Simulation summary

Task: estimate the PBE+U result for Co2Cs5FeO6 (I-42d).
Answer: largest on-site spin moment 4.080 μ_B

Task: estimate the PBE+U result for F5NiPdRb (Imma).
Answer: largest on-site spin moment 1.830 μ_B

Task: estimate the WC result for FePt3Pd2 (Pmmm).
Answer: largest on-site spin moment 3.173 μ_B

Q: What does AM05 give for cubic spinel CuO4Rh2 (uniaxially strained by +1.5% along [110], zero transverse strain)?
A: The largest on-site spin moment is 0.152 μ_B.
In experiments on CuO4Rh2 (I41/amd), the ordered moment is 0.56 μB (for Cu, reduced by quantum fluctuations, at 4 K, by neutron diffraction, on a powder).